Computed values

Within MACE-MPA-0 (machine-learned potential), Fe2PtNi9 (P4/mmm, #123) is found to have an atomic volume of 11.5 A^3/atom.
MgBe3S3Se (Pmm2, #25) was studied in HSE06, where its calculated minimum direct energy gap equals 3.760 eV.
Be2Zn3S5 (R3m) (on the lattice of Be2Zn3Se5) was studied in MN12-SX, where its calculated band gap equals 3.09 eV.
C18H12N4 (P-1, #2) (under 1 GPa) was studied in r2SCAN+D3(BJ) (remark: doubtful), where its reciprocal of the direction-averaged inverse hole effective mass equals 0.628 m₀.
Within PBEsol, Ba2AuN (Cmcm, #63) is found to have a formation energy of -0.59 eV atom⁻¹.
Within rev-vdW-DF2, Hf4SnS9Se (P3m1) is found to have a formation energy of -1.45 eV atom⁻¹.
Ni3PdPt4Ga4 (Cm, #8) was studied in SOGGA, where its electronic DOS in a window of about ±0.4 eV centered on the Fermi energy equals 0.595 states/eV per atom.
Hf4Co2NiPd (Pmm2, #25) was studied in PBEsol, where its formation energy equals -0.51 eV atom⁻¹.
As measured, SnO2 (Pbcn) has a band gap of 3.74 eV (film, optical transmission). Within r²SCAN, columbite-type SnO2 is found to have a calculated band gap of 2.04 eV.
ScGa2BN4 (R3m, #160) was studied in HSE06, where its atomic volume equals 10.7 A^3/atom.
Hf3WSi2C6 (P3m1, #156) was studied in MACE-MPA-0 (machine-learned potential), where its arithmetic mean of the Voigt and Reuss shear moduli equals 30.71 GPa, its VRH Young's modulus equals 86.57 GPa, its elastic stiffness constant C11 equals 222.2 GPa, its elastic stiffness constant C12 equals 125.9 GPa, its elastic stiffness constant C13 equals 115.2 GPa and its elastic stiffness constant C33 equals 282.2 GPa.
ordered TiNi2Al0.5Ga0.5 (P4/mmm, #123) was studied in PBEsol, where its formation energy equals -0.47 eV atom⁻¹.
Within CHGNet 0.3.0 (machine-learned potential), NbWFe2Co8 (P-4m2, #115) is found to have an atomic volume of 11.9 A^3/atom.
FeNi5As (P4/mmm, #123) was studied in LAK, where its formation energy equals -0.10 eV atom⁻¹.
Within MACE-MPA-0 (machine-learned potential), Np2Pt2Tl (P4/mbm, #127) (remark: not the ground state) is found to have a lowest optical phonon frequency at Γ (imaginary shown as negative) of 42.91 cm^-1.
Within rVV10, C30H12O4 (P-1, #2) is found to have a d_max from C to its first coordination shell of 1.463 angstrom.
Mg4PtRh (Cmmm) was studied in r²SCAN, where its ρ_calc equals 6.362 g/cm^3, its avg. NN distance rNN equals 2.676 angstrom, its unit-cell edge length a equals 4.432 angstrom, its length of lattice vector b equals 10.51 angstrom, its lattice parameter c equals 4.431 angstrom and its average distance from the Pt site to its 8 nearest neighbors equals 2.678 angstrom.
ordered Mg2Si0.5Ge0.5O4 (F-43m, #216) (+1.5% biaxial strain in (001), no Poisson relaxation) was studied in PBEsol, where its direction-averaged in-plane stress σip (positive for tension) equals 5.748 GPa.
Within SevenNet-l3i5 (machine-learned potential), Ga2Te3 (I41md, #109) is found to have an atomic volume of 36.7 A^3/atom.
Within HSE06, Cs2MoOCl5 (I4mm, #107) is found to have a largest atomic spin magnetic moment of 0.895 Bohr magnetons.
Within HSE06, La5Y3Sb8 (R-3m, #166) is found to have a formation energy of -1.47 eV atom⁻¹.
K2NaYCl6 (R-3, #148) (-1.5% (0001) biaxial strain) was studied in r²SCAN, where its atomic volume equals 28.4 A^3/atom.
Measurements on NiMoO4 (C2/m) at ambient pressure find an ordered moment of 1.62 μB (for Ni, 1.5 K, neutron powder diffraction). wolframite-type NiMoO4 (P2/c, #13) (under 20 GPa) was studied in PBEsol+U, where its largest atomic spin magnetic moment equals 1.674 Bohr magnetons.
Within HSEsol, CaGa2SiO6 (Cc, #9) is found to have a calculated band gap of 5.15 eV.
LiSmAg2P2 (P-3m1) was studied in PBEsol, where its magnetic moment per atom equals 0.88 μB per atom.
Within MS2, Au2In2Sb (P-3m1, #164) (remark: doubtful: the k-mesh, or the interpolation on it, may be too coarse) is found to have an electronic DOS in a window of about ±0.2 eV centered on the Fermi energy of 0.376 states/eV per atom.
Within SevenNet-l3i5 (machine-learned potential), CsGa6 (Pm-3m, #221) (remark: without LO-TO splitting) is found to have a maximum zone-center phonon frequency (no LO-TO splitting) of 308 cm^-1.
In experiments on CuCrO2 (P63/mmc), the volume is 10.92 Å³/atom (diffraction). Within rigid-ion Morse (force field), 2H-CuCrO2 is found to have an atomic volume of 11.2 A^3/atom.
Na5InF8 (R-3m, #166) (initially C2/m) was studied in PBEsol+D3(BJ), where its structural energy difference relative to the R-3m form equals 0.00 meV atom⁻¹.
Within HSE06, SrAu2GeS2Se2 (P21212, #18) is found to have a calculated minimum direct energy gap of 2.041 eV.
TiMnAu6 (C2/m, #12) was studied in r²SCAN, where its formation energy equals -0.27 eV atom⁻¹.
Within PBEsol, Ga2Si2O7 (C2/m) is found to have an atomic volume of 10.4 A^3/atom.